Relaxed structures from a DFT study of interstitial P in Al2O3 (R-3c)

They can include metastable forms and reference structures, such as a clean host or a free molecule. Learned potentials proposed many of the starting structures, and made any amorphous part.

A periodic cell (Al76O114P, charge -2, atomic moments summing to 0.6 μB), relaxed in r2SCAN with forces of up to 0.11 eV/Å left:
191
Lattice="7.1392 9.6176 4.3319 11.8987 -1.3739 -4.3319 -4.7595 10.9915 -4.3319" pbc="T T T"
O 7.675 8.331 -7.774
O 5.422 9.763 -7.593
O 8.071 11.055 -7.619
Al 7.047 9.693 -6.769
O 9.094 7.199 -6.42
Al 9.656 11.177 -6.369
Al 4.719 10.999 -6.258
Al 7.275 6.881 -6.048
O 1.693 8.34 -5.456
O 11.288 10.929 -5.461
O 8.778 4.26 -5.39
O 6.206 5.449 -5.399
O 10.933 5.562 -5.434
O 4.025 6.737 -5.411
O 11.37 8.28 -5.449
O 6.336 8.356 -5.418
O 3.829 9.611 -5.415
O 1.661 10.874 -5.426
O 6.338 10.926 -5.418
O 4.014 12.465 -5.399
O 8.8 12.564 -5.441
O 6.217 13.733 -5.41
O 10.986 13.76 -5.416
O 8.788 15.043 -5.429
P 8.83 9.61 -5.177
Al 9.757 7.704 -4.832
Al 0.053 8.266 -4.708
Al 11.886 4.166 -4.578
Al 4.739 8.216 -4.575
Al 2.378 12.341 -4.553
Al 7.145 12.358 -4.579
Al 11.926 12.388 -4.562
Al 9.517 16.507 -4.579
Al 7.114 4.062 -4.517
O 8.243 6.719 -4.457
Al 11.893 1.405 -4.103
Al 4.774 5.467 -4.093
Al 2.427 9.615 -4.101
Al 11.887 9.629 -4.08
Al 4.76 13.738 -4.071
Al 9.525 13.755 -4.096
Al 11.897 17.859 -4.101
Al 9.402 5.37 -3.955
Al 7.04 9.594 -3.92
Al -2.428 9.492 -3.823
O -1.191 8.123 -3.454
O 8.042 -0.009 -3.252
O 10.237 1.274 -3.258
O 12.621 2.891 -3.256
O 12.618 5.399 -3.263
O 0.846 6.923 -3.266
O 3.327 8.219 -3.26
O 0.817 9.51 -3.285
O -1.594 11.092 -3.298
O 0.935 12.364 -3.257
O 10.443 12.378 -3.258
O -1.632 13.698 -3.285
O 7.868 13.654 -3.265
O 10.256 15.227 -3.254
O 14.986 15.196 -3.259
O 8.068 16.493 -3.266
O 12.788 16.482 -3.267
O 10.249 17.747 -3.261
O 7.856 2.756 -3.231
O 5.644 4.07 -3.243
O 10.437 4.093 -3.224
O 3.136 5.357 -3.245
O 10.295 6.943 -3.238
O 5.523 6.954 -3.249
O 12.836 8.25 -3.247
O 5.407 9.515 -3.215
O 3.117 11.111 -3.247
O 12.647 11.12 -3.248
O 7.836 11.171 -3.197
O 5.667 12.377 -3.227
O 3.106 13.63 -3.231
O 12.632 13.628 -3.247
O 5.489 15.224 -3.246
O 10.349 9.58 -3.101
O 7.844 5.096 -3.048
O 7.882 8.459 -2.839
Al 7.281 6.802 -2.645
Al -2.315 6.893 -2.549
Al 4.733 2.727 -2.409
Al 9.495 2.716 -2.38
Al 14.267 2.82 -2.411
Al 2.447 6.841 -2.409
Al 11.91 6.883 -2.387
Al 0.054 10.966 -2.416
Al 4.741 11.007 -2.373
Al 9.525 11.022 -2.367
Al 14.282 10.999 -2.405
Al 2.386 15.134 -2.399
Al 7.142 15.119 -2.426
Al 11.934 15.128 -2.407
Al 9.516 19.225 -2.421
Al 0.125 8.196 -2.048
Al 4.762 0.001 -1.938
Al 2.379 4.119 -1.921
Al 11.887 4.121 -1.917
Al 4.801 8.23 -1.891
Al 9.482 8.312 -1.949
Al 14.277 8.252 -1.933
Al 2.384 12.386 -1.914
Al 7.136 12.378 -1.914
Al 11.903 12.37 -1.924
Al 16.646 12.386 -1.917
Al 0.015 16.504 -1.921
Al 4.763 16.506 -1.918
Al 9.541 16.462 -1.95
Al 7.102 4.068 -1.814
O 4.025 1.491 -1.088
O 6.2 2.709 -1.055
O 1.451 2.763 -1.093
O -0.737 4.047 -1.084
O 4.032 4.009 -1.08
O 1.65 5.605 -1.077
O 11.167 5.598 -1.074
O 15.907 5.612 -1.096
O 3.849 6.849 -1.089
O 8.608 6.834 -1.114
O 13.352 6.877 -1.093
O 1.703 8.113 -1.098
O 11.158 8.122 -1.07
O 15.907 8.142 -1.085
O 4.024 9.736 -1.07
O 13.538 9.729 -1.085
O 1.505 11.009 -1.079
O 6.21 10.998 -1.07
O 15.733 10.993 -1.092
O 13.55 12.239 -1.081
O 4.031 12.267 -1.07
O 8.79 12.284 -1.076
O 11.167 13.844 -1.088
O 1.676 13.873 -1.072
O 6.419 13.852 -1.081
O 3.858 15.119 -1.081
O 8.62 15.1 -1.1
O 1.655 16.384 -1.083
O 6.458 16.351 -1.141
O 6.262 19.241 -1.145
O 8.79 3.961 -1.024
O 6.393 5.573 -1.04
O 8.823 9.79 -0.998
O 10.995 11.043 -1.037
O 4.046 17.966 -1.01
O 6.318 8.146 -0.935
Al 2.353 1.326 -0.293
Al 4.767 5.494 -0.229
Al 9.506 5.497 -0.227
Al 2.381 9.623 -0.245
Al 7.142 9.608 -0.228
Al 11.874 9.619 -0.245
Al 16.65 9.623 -0.247
Al 4.772 13.744 -0.239
Al 9.531 13.736 -0.239
Al 2.342 17.893 -0.192
Al 4.769 2.749 0.231
Al 2.383 6.88 0.228
Al 7.123 6.879 0.183
Al 11.878 6.877 0.243
Al 14.259 10.957 0.24
Al 2.383 15.126 0.239
Al 7.179 15.119 0.217
Al 4.763 10.992 0.256
Al 9.512 10.99 0.269
O 5.487 4.22 1.098
O 3.298 5.514 1.075
O 8.062 5.507 1.091
O 5.476 6.738 1.101
O 10.238 6.76 1.098
O 7.873 8.345 1.096
O 12.641 8.35 1.062
O 3.111 8.358 1.076
O 5.67 9.65 1.118
O 10.452 9.622 1.087
O 3.112 10.891 1.091
O 7.85 10.9 1.089
O 12.622 10.87 1.091
O 5.486 12.491 1.087
O 10.23 12.474 1.1
O 8.065 13.745 1.082
O 3.313 13.754 1.093
O 5.516 14.996 1.065
Al 4.762 8.244 1.915
Al 7.136 12.373 1.923
Al 9.519 8.261 2
Al 7.131 9.613 2.409
O 6.166 8.24 3.209
O 8.784 9.532 3.19
O 6.4 11.124 3.251

A periodic cell (Al76O114P, charge +4, atomic moments summing to 0.7 μB), relaxed in r2SCAN with forces of up to 0.12 eV/Å left:
191
Lattice="7.1392 9.6176 4.3319 11.8987 -1.3739 -4.3319 -4.7595 10.9915 -4.3319" pbc="T T T"
O 7.841 8.131 -7.577
O 5.473 9.732 -7.578
O 8.075 10.967 -7.587
Al 7.12 9.616 -6.739
Al 7.105 6.876 -6.265
Al 4.773 11.006 -6.255
Al 9.504 10.987 -6.263
O 8.821 4.245 -5.418
O 6.213 5.494 -5.421
O 8.782 6.74 -5.445
O 4.023 6.755 -5.408
O 6.397 8.358 -5.411
O 3.81 9.602 -5.417
O 8.59 9.615 -5.427
O 11.162 10.848 -5.418
O 1.672 10.881 -5.391
O 6.406 10.879 -5.412
O 4.04 12.488 -5.417
O 8.79 12.477 -5.422
O 6.226 13.745 -5.415
O 10.967 13.738 -5.417
O 8.774 15.026 -5.42
O 11.084 5.59 -5.304
O 11.195 8.215 -5.304
Al 11.941 4.046 -4.597
Al 7.119 4.118 -4.579
Al 4.755 8.235 -4.573
Al 9.43 8.246 -4.597
Al 2.395 12.398 -4.573
Al 7.141 12.358 -4.571
Al 11.904 12.386 -4.578
Al -0.001 8.244 -4.462
Al 9.529 16.448 -4.511
Al 11.905 1.339 -4.093
Al 9.447 5.442 -4.084
Al 4.763 5.486 -4.1
Al -2.444 9.616 -4.08
Al 7.104 9.629 -4.092
Al 2.408 9.675 -4.08
Al 11.885 9.707 -4.084
Al 4.763 13.746 -4.091
Al 9.522 13.711 -4.095
Al 11.89 17.862 -4.091
Al 11.897 6.871 -3.973
O 8.075 0.023 -3.252
O 12.649 2.839 -3.263
O 7.883 2.876 -3.258
O 5.686 4.125 -3.256
O 10.468 4.126 -3.253
O 3.118 5.361 -3.261
O 7.843 5.387 -3.251
O 12.676 5.352 -3.3
O 0.731 6.981 -3.253
O 10.193 6.955 -3.299
O -1.462 8.242 -3.253
O 8.031 8.236 -3.263
O 12.824 8.305 -3.3
O 0.727 9.511 -3.253
O 5.458 9.506 -3.255
O 10.236 9.481 -3.253
O 12.64 11.123 -3.252
O 10.446 12.345 -3.258
O 0.937 12.388 -3.261
O 3.116 13.649 -3.251
O 7.879 13.605 -3.252
O 12.625 13.623 -3.255
O 14.98 15.229 -3.261
O 12.798 16.485 -3.251
O 10.261 1.267 -3.249
O 5.456 6.985 -3.245
O 3.234 8.246 -3.249
O -1.62 11.046 -3.249
O 3.119 11.127 -3.245
O 7.864 11.089 -3.249
O 5.69 12.377 -3.245
O -1.64 13.6 -3.245
O 5.485 15.245 -3.246
O 10.242 15.204 -3.241
O 8.061 16.448 -3.21
O 10.231 17.738 -3.246
Al 7.138 17.862 -2.604
Al 9.522 2.746 -2.407
Al 14.304 2.722 -2.408
Al 4.771 2.769 -2.413
Al 2.412 6.81 -2.43
Al -2.449 6.871 -2.431
Al 7.102 6.861 -2.408
Al 4.765 11.008 -2.407
Al 9.514 10.99 -2.406
Al 14.287 11.029 -2.408
Al 0.034 11.052 -2.43
Al 7.136 15.037 -2.424
Al 2.355 15.115 -2.413
Al 11.909 15.094 -2.413
Al 9.586 19.272 -2.423
Al -0.001 8.245 -2.069
Al 11.924 4.037 -1.977
Al 9.431 8.264 -1.976
Al 14.338 8.31 -1.977
Al 4.8 0.063 -1.908
Al 2.391 4.091 -1.934
Al 7.148 4.125 -1.924
Al 4.76 8.259 -1.931
Al 7.143 12.347 -1.923
Al 2.4 12.392 -1.933
Al 11.895 12.357 -1.924
Al 16.669 12.358 -1.931
Al 9.551 16.421 -1.908
Al -0.007 16.495 -1.924
Al 4.684 16.493 -1.908
P 11.898 6.87 -1.524
O 6.44 16.506 -1.193
O 8.661 17.935 -1.194
O 6.313 19.144 -1.194
O 4.037 1.483 -1.076
O 1.461 2.737 -1.079
O 6.223 2.756 -1.092
O -0.724 4.008 -1.095
O 4.033 4.01 -1.089
O 8.811 4.034 -1.084
O 1.67 5.611 -1.112
O 6.412 5.617 -1.085
O 15.898 5.616 -1.084
O 3.811 6.893 -1.086
O 8.623 6.872 -1.088
O 6.408 8.133 -1.09
O 15.92 8.139 -1.083
O 4.029 9.736 -1.094
O 8.789 9.719 -1.083
O 13.536 9.706 -1.088
O 1.444 11.008 -1.113
O 6.217 10.995 -1.081
O 10.985 10.962 -1.084
O 15.735 10.993 -1.09
O 8.793 12.241 -1.085
O 13.555 12.248 -1.085
O 4.037 12.264 -1.079
O 11.172 13.842 -1.092
O 1.649 13.855 -1.089
O 6.408 13.882 -1.085
O 3.836 15.122 -1.076
O 8.585 15.095 -1.059
O 1.64 16.379 -1.092
O 4.019 17.993 -1.059
O 11.194 5.577 -1.049
O 13.37 6.908 -1.049
O 11.129 8.126 -1.049
O 1.515 8.181 -0.972
Al 2.424 9.694 -0.265
Al 2.389 1.377 -0.242
Al 4.772 5.482 -0.247
Al 9.477 5.506 -0.179
Al 7.13 9.62 -0.239
Al 11.927 9.648 -0.179
Al 16.663 9.624 -0.24
Al 4.752 13.748 -0.242
Al 9.537 13.71 -0.242
Al 2.344 17.861 -0.242
Al 4.765 2.758 0.232
Al 2.461 6.837 0.248
Al 7.111 6.881 0.238
Al 4.785 11.017 0.239
Al 9.521 10.985 0.241
Al 14.3 11.011 0.237
Al 2.368 15.116 0.232
Al 7.172 15.06 0.251
O 5.483 4.238 1.077
O 3.311 5.475 1.081
O 8.044 5.512 1.092
O 5.466 6.764 1.074
O 10.212 6.779 1.122
O 3.09 8.378 1.079
O 7.841 8.358 1.08
O 12.662 8.376 1.122
O 5.67 9.629 1.083
O 10.458 9.611 1.086
O 3.115 10.91 1.069
O 7.872 10.867 1.086
O 12.648 10.887 1.091
O 5.502 12.503 1.077
O 10.26 12.46 1.081
O 8.075 13.719 1.087
O 3.319 13.765 1.087
O 5.522 15.059 1.083
Al 4.759 8.249 1.925
Al 9.453 8.285 1.909
Al 7.149 12.353 1.924
Al 7.119 9.624 2.409
O 6.202 8.248 3.247
O 8.817 9.493 3.247
O 6.412 11.102 3.251

A periodic cell (Al32O48P, charge +5), relaxed in r2SCAN with forces of up to 0.23 eV/Å left:
81
Lattice="-4.7595 -8.2436 0 -9.5189 0 0 -4.7595 -2.7479 -8.6638" pbc="T T T"
P -14.274 -8.081 -8.494
Al -9.515 -8.163 -8.417
Al -11.969 -4.099 -8.395
Al -7.084 -4.086 -8.39
O -13.55 -9.472 -7.708
O -15.741 -8.243 -7.72
O -13.584 -6.856 -7.681
O -8.518 -9.543 -7.576
O -11.188 -8.308 -7.585
O -8.778 -6.643 -7.595
O -10.961 -5.415 -7.605
O -6.183 -5.44 -7.583
O -13.574 -4.21 -7.564
O -8.808 -3.959 -7.585
O -11.044 -2.602 -7.593
O -6.468 -2.539 -7.584
Al -11.891 -6.822 -6.739
Al -7.123 -6.763 -6.74
Al -4.761 -2.688 -6.743
Al -9.555 -2.71 -6.343
Al -16.683 -9.588 -6.191
Al -11.835 -9.539 -6.185
Al -9.538 -5.455 -6.237
Al -14.322 -5.384 -6.175
O -10.196 -9.674 -5.456
O -7.828 -8.043 -5.511
O -10.465 -6.815 -5.457
O -12.644 -5.579 -5.459
O -12.656 -8.09 -5.445
O -15.201 -6.798 -5.425
O -7.872 -5.501 -5.444
O -5.517 -3.913 -5.403
O -12.801 -2.732 -5.441
O -8.059 -2.622 -5.354
O -15.059 -9.665 -5.342
O -10.243 -3.997 -5.321
Al -9.487 -8.166 -4.776
Al -14.288 -8.161 -4.555
Al -11.929 -4.102 -4.562
Al -7.145 -4.044 -4.556
Al -11.928 -6.825 -4.109
Al -7.109 -6.786 -4.112
Al -4.762 -2.699 -4.097
Al -9.531 -2.669 -3.898
O -10.988 -8.202 -3.309
O -8.8 -6.892 -3.347
O -3.963 -1.205 -3.347
O -6.249 -8.162 -3.226
O -13.558 -6.918 -3.248
O -11.195 -5.354 -3.227
O -6.454 -5.311 -3.219
O -3.847 -4.063 -3.25
O -8.587 -4.042 -3.195
O -11.164 -2.844 -3.163
O -6.4 -2.759 -3.217
O -8.817 -1.174 -3.202
Al -9.528 -5.431 -2.539
Al -4.782 -5.434 -2.429
Al -7.171 -1.286 -2.429
Al -2.357 -1.333 -2.428
Al -9.488 -8.212 -2.325
Al -14.286 -8.161 -1.929
Al -11.959 -4.06 -1.931
Al -7.133 -4.019 -1.934
O -12.607 -8.305 -1.056
O -8.017 -8.203 -1.064
O -5.468 -6.688 -1.076
O -12.836 -5.4 -1.071
O -5.521 -4.189 -1.079
O -7.862 -2.56 -1.062
O -3.117 -2.535 -1.052
O -10.48 -1.28 -1.068
O -5.566 -1.204 -1.068
O -10.243 -6.757 -1.041
O -8.187 -5.454 -0.996
O -10.203 -4.268 -1.011
Al -11.998 -6.775 -0.288
Al -4.772 -2.764 -0.275
Al -7.049 -6.775 -0.244
Al -9.529 -2.624 -0.244
Al -9.537 -8.167 -0.009

A periodic cell (Al76O114P, charge +5), relaxed in r2SCAN with forces of up to 0.10 eV/Å left:
191
Lattice="7.1392 9.6176 4.3319 11.8987 -1.3739 -4.3319 -4.7595 10.9915 -4.3319" pbc="T T T"
O 5.549 9.709 -7.662
O 7.89 8.114 -7.571
O 8.045 10.998 -7.559
Al 7.19 9.573 -6.783
Al 4.793 10.955 -6.654
Al 7.15 6.863 -6.252
Al 9.541 10.998 -6.265
O 8.796 4.238 -5.397
O 6.223 5.514 -5.393
O 10.976 5.499 -5.414
O 4.027 6.75 -5.419
O 8.789 6.768 -5.404
O 1.689 8.365 -5.411
O 6.411 8.404 -5.394
O 11.173 8.36 -5.414
O 3.973 9.715 -5.395
O 8.567 9.653 -5.402
O 1.686 10.855 -5.404
O 11.198 10.882 -5.427
O 6.268 10.98 -5.391
O 4.03 12.392 -5.383
O 8.8 12.476 -5.417
O 10.979 13.737 -5.41
O 8.769 14.987 -5.396
O 6.093 13.713 -5.332
Al 7.14 4.128 -4.589
Al 11.906 4.132 -4.591
Al -0.014 8.223 -4.581
Al 4.77 8.154 -4.593
Al 9.538 8.239 -4.575
Al 2.286 12.38 -4.613
Al 7.236 12.398 -4.562
Al 11.904 12.371 -4.568
Al 9.517 16.478 -4.575
Al 4.747 11.003 -4.342
P 4.765 13.844 -4.162
Al 11.938 1.384 -4.12
Al 4.767 5.48 -4.086
Al 9.523 5.515 -4.098
Al -2.363 9.618 -4.089
Al 2.307 9.556 -4.074
Al 7.219 9.585 -4.067
Al 11.892 9.619 -4.078
Al 9.553 13.749 -4.083
Al 11.903 17.828 -4.116
O 5.484 12.449 -3.382
O 3.305 13.671 -3.386
O 8.05 -0.023 -3.303
O 10.247 1.287 -3.322
O 0.741 6.991 -3.268
O -1.447 8.236 -3.258
O 3.344 8.271 -3.255
O 10.234 9.514 -3.26
O 5.488 9.726 -3.256
O 3.245 11.063 -3.265
O 12.633 11.108 -3.266
O 12.633 13.625 -3.252
O 5.463 15.042 -3.34
O 7.868 2.836 -3.227
O 12.597 2.855 -3.202
O 5.689 4.118 -3.245
O 10.447 4.14 -3.232
O 3.125 5.392 -3.242
O 7.89 5.357 -3.205
O 12.623 5.388 -3.246
O 5.499 7.032 -3.246
O 10.246 6.987 -3.243
O 8.064 8.236 -3.237
O 12.814 8.245 -3.242
O 0.721 9.515 -3.241
O -1.645 11.107 -3.241
O 7.808 11.14 -3.241
O 1.024 12.375 -3.233
O 10.438 12.364 -3.248
O -1.646 13.625 -3.24
O 7.844 13.606 -3.244
O 10.249 15.23 -3.244
O 15.016 15.224 -3.244
O 8.055 16.474 -3.24
O 12.83 16.493 -3.23
O 10.265 17.766 -3.23
Al 9.532 2.767 -2.549
Al 9.473 19.226 -2.453
Al 4.751 2.738 -2.408
Al 14.284 2.751 -2.403
Al -2.374 6.878 -2.406
Al 2.375 6.858 -2.398
Al 7.152 6.867 -2.393
Al 11.892 6.881 -2.409
Al -0.007 10.984 -2.392
Al 9.546 10.992 -2.394
Al 14.263 11.01 -2.41
Al 7.175 15.097 -2.374
Al 11.907 15.106 -2.41
Al 2.388 15.161 -2.383
Al 7.089 4.126 -1.953
Al 11.921 4.174 -1.951
Al 4.733 10.959 -2.007
Al 4.749 -0.007 -1.931
Al 2.397 4.122 -1.912
Al -0.002 8.24 -1.919
Al 4.737 8.183 -1.866
Al 14.254 8.232 -1.911
Al 9.527 8.254 -1.924
Al 11.899 12.367 -1.92
Al 16.671 12.393 -1.92
Al 0.002 16.48 -1.914
Al 4.726 16.538 -1.856
Al 9.524 16.472 -1.932
Al 2.338 12.349 -1.825
Al 7.24 12.38 -1.828
O 4.066 1.476 -1.055
O 1.475 2.749 -1.07
O 6.232 2.762 -1.08
O -0.716 4.018 -1.078
O 4.047 4.002 -1.073
O 1.654 5.6 -1.075
O 6.423 5.609 -1.077
O 11.15 5.587 -1.066
O 15.928 5.596 -1.076
O 3.831 6.844 -1.074
O 8.59 6.878 -1.083
O 13.345 6.856 -1.07
O 1.658 8.123 -1.093
O 11.161 8.117 -1.073
O 15.925 8.112 -1.111
O 6.404 8.161 -1.096
O 8.788 9.742 -1.098
O 13.543 9.729 -1.079
O 1.48 10.957 -1.086
O 10.988 10.985 -1.081
O 15.732 11.007 -1.109
O 8.841 12.258 -1.066
O 13.552 12.258 -1.08
O 6.399 13.826 -1.105
O 1.681 13.864 -1.114
O 11.185 13.856 -1.079
O 3.854 15.111 -1.109
O 8.598 15.101 -1.079
O 6.399 16.342 -1.118
O 1.665 16.378 -1.08
O 4.024 17.993 -1.071
O 6.229 19.219 -1.088
O 8.845 3.906 -1.01
O 4.04 9.679 -0.994
O 6.236 11.044 -1.032
O 3.993 12.267 -1.032
Al 16.667 9.613 -0.453
Al 2.398 1.37 -0.243
Al 4.764 5.484 -0.227
Al 9.518 5.579 -0.237
Al 2.355 9.578 -0.198
Al 7.168 9.615 -0.217
Al 11.893 9.61 -0.246
Al 9.551 13.748 -0.218
Al 4.765 13.764 -0.212
Al 2.378 17.864 -0.229
Al 7.134 6.874 0.25
Al 11.908 6.861 0.241
Al 14.25 10.99 0.213
Al 4.748 2.766 0.253
Al 2.381 6.852 0.253
Al 9.54 10.99 0.255
Al 2.383 15.125 0.262
Al 7.157 15.108 0.263
Al 4.762 10.987 0.457
O 5.52 4.219 1.086
O 3.309 5.483 1.093
O 8.097 5.484 1.072
O 5.494 6.745 1.08
O 10.257 6.698 1.103
O 3.098 8.339 1.095
O 7.883 8.345 1.081
O 12.612 8.348 1.085
O 5.702 9.601 1.112
O 10.447 9.608 1.086
O 3.095 10.877 1.12
O 7.884 10.876 1.08
O 12.637 10.87 1.103
O 5.5 12.494 1.111
O 10.258 12.476 1.098
O 8.076 13.739 1.081
O 3.308 13.751 1.08
O 5.499 15.008 1.078
Al 4.757 8.213 1.923
Al 9.529 8.245 1.928
Al 7.175 12.37 1.921
Al 7.169 9.595 2.415
O 6.222 8.229 3.244
O 6.437 11.106 3.213
O 8.807 9.506 3.26

A periodic cell (Al32O48P, charge +5), relaxed in HSE06 with forces of up to 0.13 eV/Å left:
81
Lattice="-4.7595 -8.2436 0 -9.5189 0 0 -4.7595 -2.7479 -8.6638" pbc="T T T"
Al -14.3 -8.28 -8.431
Al -11.871 -4.143 -8.431
Al -7.149 -4.108 -8.431
O -13.356 -9.614 -7.563
O -13.545 -6.776 -7.64
O -10.99 -5.53 -7.551
O -6.225 -5.513 -7.639
O -8.776 -4.257 -7.563
O -13.55 -4.24 -7.639
O -11.188 -2.657 -7.564
O -6.39 -2.65 -7.55
O -8.585 -9.653 -7.506
O -11.197 -8.369 -7.505
O -15.941 -8.348 -7.549
O -8.78 -6.749 -7.505
Al -9.52 -8.257 -6.912
Al -11.95 -6.88 -6.765
Al -7.112 -6.843 -6.765
Al -9.521 -2.763 -6.774
Al -4.739 -2.807 -6.766
Al -14.28 -5.51 -6.588
Al -16.643 -9.692 -6.238
Al -11.961 -9.616 -6.236
Al -9.477 -5.465 -6.237
O -10.21 -9.655 -5.47
O -7.969 -8.159 -5.472
O -10.384 -6.963 -5.47
O -15.031 -9.781 -5.415
O -12.651 -8.087 -5.351
O -7.806 -5.635 -5.352
O -10.208 -4.027 -5.415
O -12.864 -2.81 -5.353
O -8.083 -2.725 -5.415
O -15.096 -6.798 -5.347
O -12.756 -5.576 -5.349
O -5.468 -4.161 -5.349
Al -14.314 -8.362 -4.615
Al -11.796 -4.112 -4.613
Al -7.213 -4.057 -4.615
Al -9.521 -8.257 -4.349
Al -4.76 -5.508 -4.231
Al -9.52 -2.763 -4.076
Al -11.853 -6.922 -4.039
Al -7.197 -6.905 -4.039
Al -4.749 -2.701 -4.039
O -6.212 -8.258 -3.299
O -11.175 -5.393 -3.299
O -8.561 -4.16 -3.262
O -11.208 -2.892 -3.261
O -6.413 -2.879 -3.3
O -8.79 -1.232 -3.262
O -10.974 -8.255 -3.199
O -8.791 -6.999 -3.199
O -4.036 -1.273 -3.199
O -13.575 -6.791 -3.136
O -6.227 -5.477 -3.139
O -3.995 -4.251 -3.145
Al -9.529 -5.52 -2.392
Al -7.127 -1.392 -2.392
Al -2.385 -1.376 -2.392
Al -14.271 -8.312 -1.941
Al -11.86 -4.102 -1.942
Al -7.189 -4.119 -1.942
Al -9.52 -8.258 -1.77
P -4.761 -5.516 -1.781
O -12.64 -8.348 -1.089
O -7.837 -8.349 -1.052
O -10.285 -6.756 -1.052
O -5.451 -6.768 -1.125
O -12.849 -5.481 -1.125
O -8.037 -5.512 -1.089
O -10.246 -4.264 -1.123
O -5.5 -4.29 -1.126
O -3.125 -2.674 -1.089
O -7.858 -2.642 -1.124
O -10.457 -1.384 -1.123
O -5.68 -1.428 -1.052
Al -9.52 -2.764 -0.404
Al -11.941 -6.89 -0.189
Al -7.124 -6.846 -0.188
Al -4.736 -2.797 -0.189

A periodic cell (Al32O48P, charge +4, net moment 1 μB), relaxed in HSE06:
81
Lattice="-4.7595 -8.2436 0 -9.5189 0 0 -4.7595 -2.7479 -8.6638" pbc="T T T"
Al -14.274 -8.206 -8.428
Al -9.497 -8.244 -8.428
Al -7.159 -4.119 -8.428
O -13.351 -9.596 -7.626
O -15.919 -8.343 -7.568
O -11.162 -8.348 -7.626
O -8.794 -6.749 -7.569
O -6.217 -5.475 -7.569
O -6.417 -2.622 -7.626
O -8.612 -9.618 -7.536
O -13.527 -6.752 -7.536
O -10.961 -5.492 -7.518
O -13.562 -4.226 -7.517
O -8.79 -4.197 -7.535
O -11.166 -2.605 -7.518
Al -11.896 -4.108 -6.879
Al -11.858 -6.906 -6.766
Al -7.137 -6.857 -6.752
Al -9.492 -2.676 -6.766
Al -4.82 -2.743 -6.766
Al -11.897 -9.604 -6.504
Al -16.642 -9.552 -6.236
Al -14.329 -5.496 -6.236
Al -9.479 -5.521 -6.236
O -12.579 -5.497 -5.474
O -10.357 -4.008 -5.476
O -12.756 -2.825 -5.475
O -14.994 -9.733 -5.412
O -7.861 -8.113 -5.413
O -15.207 -6.855 -5.413
O -10.458 -6.858 -5.413
O -7.862 -5.604 -5.413
O -5.479 -3.981 -5.413
O -10.365 -9.699 -5.344
O -12.581 -8.234 -5.344
O -7.984 -2.64 -5.344
Al -14.336 -8.213 -4.593
Al -9.472 -8.188 -4.593
Al -7.123 -4.169 -4.594
Al -11.897 -4.108 -4.341
Al -7.137 -6.856 -4.083
Al -11.867 -6.789 -4.072
Al -4.714 -2.793 -4.072
Al -9.589 -2.742 -4.072
Al -7.137 -1.36 -4.027
O -10.963 -8.202 -3.308
O -6.225 -8.239 -3.258
O -13.53 -6.968 -3.285
O -8.79 -6.954 -3.258
O -6.396 -5.374 -3.258
O -8.602 -4.094 -3.285
O -6.39 -2.869 -3.308
O -8.818 -1.252 -3.308
O -4.038 -1.262 -3.285
O -11.163 -5.358 -3.203
O -3.827 -4.118 -3.203
O -11.18 -2.847 -3.203
Al -9.508 -5.46 -2.396
Al -4.742 -5.501 -2.396
Al -2.401 -1.365 -2.396
Al -14.341 -8.227 -1.981
Al -9.482 -8.176 -1.981
Al -7.108 -4.166 -1.981
Al -11.897 -4.108 -1.782
P -7.137 -1.361 -1.532
O -7.876 -8.355 -1.113
O -10.261 -6.763 -1.084
O -5.472 -6.749 -1.113
O -8.064 -5.468 -1.113
O -5.493 -4.201 -1.084
O -10.417 -1.365 -1.084
O -12.669 -8.352 -1.043
O -12.815 -5.515 -1.046
O -10.219 -4.203 -1.046
O -7.837 -2.657 -1.046
O -3.137 -2.61 -1.046
O -5.665 -1.319 -1.044
Al -7.137 -6.857 -0.37
Al -11.867 -6.854 -0.168
Al -4.77 -2.761 -0.168
Al -9.533 -2.71 -0.168
